DFT-PBE predicts that tetragonal Ruddlesden-Popper Sr3Hf2O7 (biaxially strained by +1.6% in the (001) plane) has a calculated lowest direct band-gap energy E_dir of 3.707 eV.

revPBE+D3(BJ)-ATM gives ScInN2 (P3m1) a calculated lowest direct band-gap energy E_dir of 1.516 eV.

HSE06@PBE predicts that WO3 (P4/nmm) (-0.75% biaxial strain in the (001) plane) has a calculated lowest direct band-gap energy E_dir of 2.230 eV. As measured, unstrained WO3 (P21/c) has a smallest direct gap of 3.5 eV (direct optical gap, photoelectrochemical).

HSE06@PBE gives In8Te3Se3S2 (P3m1) (-1.2% uniaxial strain along [1-100]) a calculated lowest direct band-gap energy E_dir of 0.695 eV.

WC gives tetragonal ordered AlP0.25As0.75 (I-42m, tetragonal) (using the Ga4PAs3 cell parameters) a calculated lowest direct band-gap energy E_dir of 1.349 eV.

DFT (LDA) predicts that monoclinic ordered W0.5Mo0.5Se1.75Te0.25 (Pm, monoclinic) (biaxially strained by -2% in the (001) plane) has a calculated lowest direct band-gap energy E_dir of 0.886 eV.

WC gives tetragonal ordered In0.5Ga0.5N (P-4m2, tetragonal) a calculated lowest direct band-gap energy E_dir of 0.298 eV. Measurements on In0.5Ga0.5N (alloy, wurtzite, P63mc) find a band gap of 1.75 eV (film, 295 K, optical absorption).

HSE03 gives NaBaTiBiO6 (F-43m) a calculated lowest direct band-gap energy E_dir of 2.009 eV.

DFT-PBE predicts that tetragonal ordered MgSe0.8Te0.2 (I-4m2, tetragonal) has a calculated lowest direct band-gap energy E_dir of 2.059 eV.

DFT-PBE predicts that InGa3As4 (P-4m2) has a calculated lowest direct band-gap energy E_dir of 0.150 eV. As measured, In0.25Ga0.75As (alloy, F-43m) has a band gap of 1.18 eV (film, strained on GaAs, optical measurement).

vdW-DF2 gives monoclinic ordered Hf0.5Zr0.5GeO4 (C2/m, monoclinic) a calculated lowest direct band-gap energy E_dir of 2.046 eV.

WC predicts that a freestanding sheet of GeSc2Te4 has a calculated lowest direct band-gap energy E_dir of 1.179 eV.